Simulation summary

WMo2Pt6 in C2/m, -2.4% uniaxial strain along [001] by GGA-PBEsol => atomic volume 14.7 Å³ per atom
MnBr2 in R-3m by rev-vdW-DF2 (remark: not the ground state) => G_H 11.19 GPa, E_VRH 28.67 GPa, elastic tensor component C11 57.09 GPa, elastic tensor component C12 18.64 GPa, elastic tensor component C13 9.27 GPa, elastic tensor component C33 26.03 GPa
Pb2SnZn2S5 in R3m by LDA => atomic volume 20.8 Å³ per atom
zirconium tantalum carbide ZrTa₂C₃ in P3̄m1 by GGA-PBEsol => length of lattice vector a 3.188 Å, unit-cell parameter c 7.824 Å, density 11.80 g/cm3, average nearest-neighbor distance ⟨d_NN⟩ 2.240 Å
ruthenium cobalt nickel silicide RuCo₂NiSi₄ in R3̄m, uniaxial strain ∥ [112̄0]: -2.4% by GGA-PBE => atomic volume 11.4 Å³ per atom
TiMoCo6 in P-6m2 by r²SCAN => electronic density of states near the Fermi level (within about 0.2 eV) 0.820 states/eV per atom
B2NP in P3m1, +1% uniaxial strain along [1-100] by GGA-PBEsol => min. optical phonon freq. at Γ (imag. as negative) 264.8 cm-1
silver manganese nickel oxide Ag₄MnNi₃O₈ in R3̄m by PBE+U => magnetization M 0.44 Bohr magnetons per atom
Al₃Ga₂N₄As in Imm2 by MACE-MPA-0 (machine-learned potential) => G_H 65.33 GPa, E_VRH 169.5 GPa, Poisson's ratio from the Hill-averaged bulk and shear moduli 0.297, empirically estimated Vickers hardness 9.865 GPa, longitudinal sound speed in the polycrystalline material 7.129 km/s, speed of sound (shear waves, polycrystal) 3.829 km/s
ZrRu6Ge3Si3 in P-6m2, on the lattice of ZrCo6Ge3Si3 by GGA-PBEsol => average nearest-neighbor distance ⟨d_NN⟩ 2.374 Å, average distance from the Ru site to its 10 nearest neighbors 2.446 Å
lanthanum scandium gallium oxide La₂ScGaO₆ in P4/mmm by r²SCAN => calculated energy gap 3.36 eV
Mo₃WS₅Se₃ in Cm, +2.4% biaxial strain in (100), no Poisson relaxation by PBE+D3(BJ) => m_e* 0.56 m0
titanium molybdenum sulfide TiMoS₄ in P6̄m2 by GFN1-xTB (tight binding) (remark: doubtful: it relaxed to a cell whose proportions differ from the given one's by over 8%) => bulk modulus 55 GPa
Eu2Ni2Sn in P4/mbm by PBE+U => maximum local spin moment 6.750 μ_B
TiTaCSn in P3m1 by SevenNet-l3i5 (machine-learned potential) => min. optical phonon freq. at Γ (imag. as negative) -68.70 cm-1
ordered Ta₀.₆Nb₀.₄C in C2/m, uniaxial strain ∥ [010]: +2% by PET-OMAD-S (machine-learned potential) => strain-induced change in total energy 4.189 meV per atom, tension-positive uniaxial stress 6.304 GPa
AgCu₂Al intermetallic in F4̄3m by EAM (force field) (remark: without LO-TO splitting) => highest Γ-point phonon frequency 231 cm-1
rubidium iron zinc fluoride Rb₄Fe₃ZnF₁₂ in R3̄m by r²SCAN => maximum local spin moment 3.700 μ_B
nickel dioxide in Fd3̄m by LDA => atomic volume 9.7 Å³ per atom
HgCd₂STe₂ in Imm2, uniaxial strain ∥ [001]: -0.8% by HSE06 => calculated minimum direct energy gap 0.683 eV
Sr2PdO3 in Immm by LDA => atomic volume 14.4 Å³ per atom [measured: volume = 15.10 Å³/atom (diffraction)]
SrSi2 in P4132 by PET-OMAD-S (machine-learned potential) => G_H 30.95 GPa, E_VRH 78.85 GPa, elastic tensor component C11 83.89 GPa, elastic tensor component C12 45.30 GPa, elastic tensor component C44 42.48 GPa, Poisson's ratio from the Hill-averaged bulk and shear moduli 0.274
La₂Li₂Si₃O₁₀ in I4/mmm by r²SCAN => harmonic average of the effective mass of holes over crystal directions 1.272 m0
NiFe intermetallic in Pm3̄m by GGA-PBEsol => magnetization M 1.73 Bohr magnetons per atom [measured: Fe0.5Ni0.5 (alloy, Fm-3m): saturation moment per atom = 1.65 μB (magnetisation)]